Computed values

1. hexagonal InAuDy(11-21) [P-62m]: r2SCAN surface energy 1.11 J/m²
2. hexagonal LaHBr₂ [P6₃/mmc]: HSE06 with spin-orbit coupling calculated band gap 4.87 eV
3. 1T-titanium diselenide [P-3m1]: PBEsol density 5.49 g/cm³, energy above competing phases -24 meV/atom, states at Fermi level 0.33 per eV per atom [observed: density 5.26 g/cm³ (hexagonal)]
4. orthorhombic HgBa₂Se₃ [Pnma]: r2SCAN+rVV10 density 6.33 g/cm³, energy above competing phases -5 meV/atom, cohesive energy 3.92 eV/atom
5. HfCoSn [P-62m]: r2SCAN+DMFT at 600 K with a fixed double counting (remark: with mostly assumed scattering) paramagnet's electronic thermal conductivity at 600 K by DMFT 10.4 W/(m K)
6. orthorhombic BeHgS₂ [Pna2₁]: r2SCAN+rVV10 formation energy -0.70 eV per atom
7. Zr2Ga3 [Fdd2]: r2SCAN+rVV10 volume 17.8 Å³ per atom [observed: volume 17.85 Å³/atom (diffraction)]
8. hexagonal TiS (titanium(II) sulfide) [P-6m2]: r2SCAN bulk modulus 149 GPa
9. orthorhombic NiFe₃P₂ [Pmm2]: r2SCAN bulk modulus 185 GPa
10. orthorhombic Al₂Ba₃As₄ [Pnma]: HSEsol volume 28.5 Å³ per atom
11. monoclinic TlBSe₃ [Cc]: r2SCAN+rVV10 net magnetic moment 0.00 μB per atom
12. hexagonal Sn₃Rb [P6₃/mmc]: r2SCAN formation energy -0.14 eV per atom